Calculated properties

In2Al2SeS3 (Cm, #8), ordered Cm structure with 60% unlike-atom pairs
functional: r2SCAN
theoretical energy gap: 0.00 eV

HgZnSeTe (Pmn21, #31)
functional: HSE06
theoretical energy gap: 0.48 eV

Mg2Hg2S3Te (R3m, #160)
functional: revM11
theoretical energy gap: 5.62 eV

hcp copper (P63/mmc, #194)
functional: MS2
theoretical energy gap: 0.00 eV
lab value: Cu (Fm-3m): band gap 0 eV (a metal, no gap)

manganese tantalum selenide MnTaSe3 (P21/m, #11), under 4 GPa pressure
functional: PBEsol+DMFT
theoretical energy gap: 0.00 eV

magnesium lead phosphide MgPbP2 (I-42d, #122)
functional: GLLB-SC
theoretical energy gap: 1.27 eV

C2H6Cl5TaTe (Cmc21, #36), shear strain of +5.4% between the [010] and [001] directions
functional: HSE06+D3
theoretical energy gap: 2.80 eV

C12H36Br2P4Tc (I-42m, #121), under 1 GPa pressure
functional: HSE06
remark: doubtful: the run may have ended in a false, metastable or unconverged electronic or spin state
theoretical energy gap: 0.00 eV

Al4N2AsSb (Pmm2), +2% biaxial strain in the (100) plane
functional: r2SCAN
theoretical energy gap: 0.00 eV

stannous selenide (SnSe) (P21/m, #11)
functional: HISS+SOC
theoretical energy gap: 1.03 eV
lab value: SnSe (orthorhombic GeS type, Pnma): band gap 0.9 eV

Ni-Au-Zn compound Ni2AuZn (P4/mmm, #123), under 5 GPa pressure
functional: HISS
remark: doubtful: the cell isn't fully relaxed
theoretical energy gap: 0.00 eV

calcium thiosilicate (Ca2SiS4) (P21/m, #11)
functional: HSE06
theoretical energy gap: 3.58 eV

discandium trisulfide (Sc2S3) (Fddd, #70), under 0.5 GPa pressure
functional: r2SCAN
theoretical energy gap: 1.35 eV
lab value: Sc2S3 (Fddd) at ambient pressure: band gap 2.8 eV

BeCdSiO4 (I-4, #82)
functional: r2SCAN
theoretical energy gap: 3.67 eV

Cd6SSeTe4 (Cm, #8)
functional: HSE06
theoretical energy gap: 1.61 eV

Sn4S5Se2Te (P3m1, #156)
functional: HSE06+D3(BJ)
theoretical energy gap: 0.00 eV

Fe-Cd compound Fe5Cd (Cmmm, #65)
functional: HISS
theoretical energy gap: 0.00 eV

Sr2Ca2SiGe (Imma), -1.5% biaxial strain in the (001) plane
functional: GLLB-SC
theoretical energy gap: 1.12 eV

ScPt5In2 (I4/mmm), +1.5% biaxial strain in the (001) plane, other dimensions held
functional: r2SCAN
theoretical energy gap: 0.00 eV

C2H4S2 (Pna21, #33), under 3 GPa pressure
functional: HSE06+D3
theoretical energy gap: 2.79 eV

FeTi2Si2 (P4/mbm)
functional: PBEsol+DMFT
theoretical energy gap: 0.00 eV

W-Mo-Ru-Ir compound WMoRu5Ir (Amm2, #38)
functional: HSE06
theoretical energy gap: 0.00 eV

lead nickel oxide Pb3NiO4 (R-3c, #167)
functional: GAM
theoretical energy gap: 0.43 eV

sodium octafluorotantalate (Na3TaF8) (C2/c, #15), under 6 GPa pressure
functional: evGW0@PBEsol
theoretical energy gap: 10.17 eV